Simulation summary

SrMg2AsP in P3m1, 1:1 superlattice
functional: PBEsol
bulk modulus B_0: 54 GPa

Al3PSb2 in Imm2, (001) in-plane biaxial strain of +4.5%
functional: HSE06
calculated E_g^dir: 1.465 eV

ScAgTe2 in P-3m1
functional: r2SCAN+D3(BJ)
volume per atom: 26 A^3/atom

NaSnAs in P3m1
functional: LC-ωPBE
calculated band gap: 4.8 eV
expt.: NaSnAs (P63mc): band gap 0.65 eV (powder, diffuse reflectance)

Tl2NbIO6 in R3m
functional: HSE06
calculated band gap: 3.8 eV

baddeleyite-type TiO2 in P21/c, +3% shear strain between [100] and [010]
functional: HSE06
calculated E_g^dir: 3.936 eV
expt.: unstrained TiO2 (anatase, I41/amd): smallest direct gap 3.5 eV

MgPt5As in P4/mmm
functional: MN15-L
DOS near E_F (about ±0.2 eV): 0.380 states/eV per atom

PbGeO4 in P-421m
functional: PBEsol
formation energy from the elements: -1.2 eV/atom

A15 Ta3Au
functional: r2SCAN-L
volume per atom: 18 A^3/atom
expt.: volume 17.78 Å³/atom (diffraction)

MgAu2SiSe4 in Pmn21
functional: HSE06
remark: doubtful
direction-averaged hole mass m_h (harmonic mean): 0.633 m₀

Rb2VMnF6 in Fm-3m
functional: PBEsol+U
max. atomic spin moment m_s: 4.657 Bohr magnetons

Pd4AuIn in C2/m, at 12 GPa
functional: r2SCAN+SOC
DOS near E_F (about ±0.2 eV): 0.395 states/eV per atom

L12 TiIr3 in Pm-3m, +1% biaxial strain in the (001) plane
functional: TPSS
DOS near E_F (about ±0.2 eV): 0.667 states/eV per atom
mean Fermi speed: 4.774 10⁵ m/s

Cd2ZnSSe2 in P3m1
functional: r2SCAN
calculated band gap: 1.3 eV

Ir4Ga3Zn in P4/mmm
functional: PBEsol
lowest optical-branch frequency at the BZ center (negative for an imaginary mode): 53.21 cm^-1
ρ_ab (phonon-limited, 300 K): 4.582 μΩ-cm
phonon-limited electrical resistivity ρ_c at 300 K: 5.452 μΩ-cm
electron-phonon coupling parameter: 0.135
electron mean free path (EMFP) at 300 K: 36.63 nm

CaGeSe2 in Pm
functional: DD-PBE0
calculated E_g^dir: 1.038 eV

Ba3Al2MoO9 in P-3m1, at 2 GPa
functional: B3LYP+SOC
calculated E_g^dir: 3.594 eV

CdSb2 in I4122, (110) in-plane biaxial strain of -0.75%
functional: r2SCAN
E(ε) − E(0): 0.914 meV atom⁻¹
average of the two in-plane principal stresses (tension taken as positive): -0.618 GPa

PtS-type PtO
functional: PET-OMAD-S (machine-learned potential)
volume per atom: 13 A^3/atom
expt.: volume 12.34 Å³/atom (diffraction)

CuAuSn in R-3m
functional: PET-MAD-S 1.6 (machine-learned potential)
elastic stiffness constant C44: 9.51 GPa
ν_H: 0.407
polycrystalline longitudinal elastic wave velocity v_l: 3.254 km/s
transverse sound velocity v_t of the polycrystalline aggregate: 1.286 km/s
θ_D^el: 162.3 K

NbPtGa in F-43m
functional: SCAN
electron effective mass m*: 0.17 m₀

Ti3WPd2 in Cmmm, at 4.5 GPa
functional: HSE06
volume per atom: 15 A^3/atom

SnPbHf2O6 in R3m
functional: r2SCAN
density: 8.973 g/cc
avg. NN distance r_NN: 2.083 Å
lattice parameter along the a axis: 5.862 Å
unit-cell parameter c: 14.53 Å
mean nearest-neighbour (NN) distance of lead for a coordination number of 6: 2.711 Å
mean nearest-neighbour (NN) distance of tin for a coordination number of 6: 2.632 Å

TaTe4 in P4/mcc, +1.6% uniaxial strain along [001], other dimensions held
functional: PBEsol
remark: without LO-TO splitting
highest Γ-point phonon frequency: 180 cm^-1

CdHgZn2Te3Se in Cm
functional: PBE0
shear modulus (VRH average): 19.59 GPa
Young's modulus (Voigt–Reuss–Hill average): 51.54 GPa
maximum zone-centre vibrational frequency of the computational cell: 181.0 cm^-1
energy of mixing ΔE_mix (reference states: CdHgZn2Se4 and CdHgZn2Te4, both in space group P-42m): 12.60 meV atom⁻¹
ν_H: 0.316
polycrystalline longitudinal elastic wave velocity v_l: 3.429 km/s

Ti2TaNi in P4/mmm, at the lattice parameters of Ti2MoNi
functional: PBEsol
DOS near E_F (about ±0.2 eV): 1.085 states/eV per atom
mean Fermi speed: 3.426 10⁵ m/s

Cs3RbPd2Se4 in C2
functional: PBEsol
bulk modulus B_0: 29 GPa

LaLuZrGa2 in I-4m2, P = 4 GPa
functional: HSE06
volume per atom: 24 A^3/atom

Zn4SnS5 in I4/mmm
functional: PET-OMAD-S (machine-learned potential)
remark: without LO-TO splitting
highest Γ-point phonon frequency: 306 cm^-1

TaPt in P4/mmm
functional: r2SCAN
lowest optical-branch frequency at the BZ center (negative for an imaginary mode): 116.6 cm^-1

Cs2GaCl5 in I4mm, at the lattice parameters of Cs2InCl5
functional: AM05
calculated band gap: 3.6 eV

Mn2CoGe in F-43m, -3% biaxial strain in (001), no Poisson relaxation
functional: PET-OMat-S (machine-learned potential)
remark: without LO-TO splitting
highest Γ-point phonon frequency: 293 cm^-1